Simulation summary

compound  symmetry  system  experiment  functional  result
monoclinic MnPS3  C2/m, no. 12  (001)-plane biaxial strain: +1%  MnPS3 (C2/m): a = 6.083, b = 10.534, c = 6.801 Å (powder XRD refinement, on the paper's own axes)  rev-vdW-DF2  lattice parameter along the a axis 6.053 Å; b-axis lattice constant 10.50 Å; c 6.676 Å; theoretical density 2.987 g/cm3; mean distance to the closest neighbouring atom 2.156 Å; shortest center-to-vertex distance in the S coordination polyhedron 2.049 Å
monoclinic manganese chloride (MnCl2)  C2/m, no. 12  -  MnCl2 (R-3m): density = 2.93 g/cm³  rev-vdW-DF2  lattice parameter along the a axis 6.307 Å; b-axis lattice constant 3.648 Å; c 5.774 Å; theoretical density 3.146 g/cm3; mean distance to the closest neighbouring atom 2.522 Å; lattice parameter β (conventional cell) 90.18 degrees
tetragonal lead zirconium oxide (PbZrO3)  P4mm, no. 99  -  PbZrO3 (Pbam): density = 8.3 g/cm³  DFT (PBEsol)  lattice parameter along the a axis 4.105 Å; c 4.251 Å; theoretical density 8.029 g/cm3; mean distance to the closest neighbouring atom 2.125 Å; shortest center-to-vertex distance in the Zr coordination polyhedron 1.962 Å; maximum first-shell bond length around zirconium 2.289 Å
tetragonal copper cadmium tungsten oxide (Cu2CdWO4)  I4mm, no. 107  -  -  DFT (PBEsol)  lattice parameter along the a axis 5.541 Å; c 8.281 Å; theoretical density 6.365 g/cm3; mean distance to the closest neighbouring atom 1.995 Å; shortest center-to-vertex distance in the W coordination polyhedron 1.891 Å; maximum first-shell bond length around tungsten 1.891 Å
monoclinic Y2GeSiO7  Cm, no. 8  (010)-plane biaxial strain: -1%  -  DFT (PBE)  lattice parameter along the a axis 6.914 Å; b-axis lattice constant 9.252 Å; c 4.844 Å; theoretical density 4.283 g/cm3; mean distance to the closest neighbouring atom 1.792 Å; shortest center-to-vertex distance in the Ge coordination polyhedron 1.751 Å
trigonal TaSiC2  P3m1, no. 156  P3m1-ordered, unlike-pair fraction 25%  -  DFT (PBE)  lattice parameter along the a axis 3.236 Å; c 10.96 Å; theoretical density 7.788 g/cm3; mean distance to the closest neighbouring atom 1.971 Å
In4As3Sb  Cm  +2% biaxial strain in the (001) plane  -  DFT (PBEsol)  lattice parameter along the a axis 16.57 Å; b-axis lattice constant 4.464 Å; c 7.511 Å; theoretical density 5.500 g/cm3; mean distance to the closest neighbouring atom 2.674 Å; shortest center-to-vertex distance in the As coordination polyhedron 2.651 Å
V2NbN3  P-6  +0.75% biaxial strain in the (0001) plane  -  r2SCAN meta-GGA  lattice parameter along the a axis 5.046 Å; c 2.777 Å; theoretical density 6.421 g/cm3; mean distance to the closest neighbouring atom 1.967 Å; shortest center-to-vertex distance in the Nb coordination polyhedron 2.143 Å; maximum first-shell bond length around niobium 2.143 Å
CuPt-ordered In2PAs  -  (10-10)-plane biaxial strain: +1.5%  -  r2SCAN meta-GGA  lattice parameter along the a axis 4.229 Å; c 21.13 Å; theoretical density 5.045 g/cm3; mean distance to the closest neighbouring atom 2.595 Å; shortest center-to-vertex distance in the As coordination polyhedron 2.627 Å; maximum first-shell bond length around arsenic 2.668 Å
tetragonal yttrium manganese silicide (YMn4Si4)  P4_2/n, no. 86  -  -  DFT (PBE)  lattice parameter along the a axis 7.719 Å; c 4.403 Å
zircon-type TmVO4  -  under uniaxial strain of +1% in the [110] direction  unstrained TmVO4 (tetragonal, I41/amd): a = 7.014, c = 6.223 Å  DFT (PBE)  lattice parameter along the a axis 7.167 Å; c 6.283 Å; theoretical density 5.843 g/cm3; mean distance to the closest neighbouring atom 1.820 Å; shortest center-to-vertex distance in the O coordination polyhedron 1.723 Å; maximum first-shell bond length around oxygen 1.723 Å
trigonal cadmium zinc sulfide (CdZn2S3)  P3m1, no. 156  -  -  DFT (PBE)  lattice parameter along the a axis 3.952 Å; c 9.785 Å; theoretical density 4.258 g/cm3; mean distance to the closest neighbouring atom 2.385 Å; shortest center-to-vertex distance in the S coordination polyhedron 2.345 Å; maximum first-shell bond length around sulfur 2.553 Å